Calculated properties

cubic K2SiF6 in Fm-3m by GGA-PBEsol (remark: doubtful) => hole eff. mass (directional harmonic avg.) 5.436 mₑ
AlBN2 in R3m, +0.8% biaxial strain in the (0001) plane by GGA-PBEsol => bulk modulus K 240 GPa
PdRh in P4/mmm by revPBE (remark: doubtful: it includes the strain energy of another functional's geometry) => mixing enthalpy (reference states: Pd and Rh, both in space group Fm-3m) 106.5 meV per atom
ZrTiHf2N4 in I-4m2 by GGA-PBEsol => V/N 11 Å³/atom
Ag by r²SCAN => resistivity ρ at 300 K 2 μΩ-cm [experiment: resistivity 1.62 μΩ cm (fcc, 293 K)]
Ga2PSb in I-42d by LAK => calculated E_g^dir 1.642 eV
hexagonal CdS, at 3 GPa by DFT-LDA => electron band mass 0.12 mₑ [experiment: CdS (hexagonal, P63mc) at ambient pressure: electron mass 0.21 m_e]
TiAl2 in I4/mmm by r2SCAN+SOC => formation energy -0.3 eV per atom
TiTaCN in P3m1 by r²SCAN (remark: without LO-TO splitting) => ω_max(Γ) 740 1/cm
beta-La, (001)-plane biaxial strain: -1% by GGA-PBEsol => ab-plane ρ × λ 6.773 10⁻¹⁶ Ω m², ρ_0 × λ (∥ c) 6.821 10⁻¹⁶ Ω m², elastic strain energy 1.103 meV per atom, avg. in-plane stress (+ = tension) -0.626 GPa
zinc blende BP in F-43m, ε_biax = +1.5% in the (110) plane, all other strains zero by HSE06@PBE => calculated electronic band gap 1.9 eV [experiment: unstrained BP (F-43m): band gap 2.1 eV]
B2 CoAl in Pm-3m by r²SCAN => resistivity ρ at 300 K 3 μΩ-cm [experiment: resistivity 16.6 μΩ cm]
Ga2ScN3 in I-4m2, lattice parameters set to Ga2AlN3 values by TASK => calculated E_g^dir 3.627 eV
Rh3Pt in P-6m2 by GGA-PBE => calculated electronic band gap 0.0 eV
Ti3NbN4 in Pm-3m by GGA-PBE => frequency of the lowest Γ-point optical mode (negative values denote imaginary frequencies) 190.1 1/cm
Zr2TaC2N in P-3m1 by GGA-PBEsol => DOS near E_F (about ±0.2 eV) 0.278 states/eV per atom, Voigt–Reuss–Hill shear modulus 191.0 GPa, E_VRH 467.1 GPa, second-order elastic constant C11 521.3 GPa, second-order elastic constant C12 138.8 GPa, second-order elastic constant C13 178.1 GPa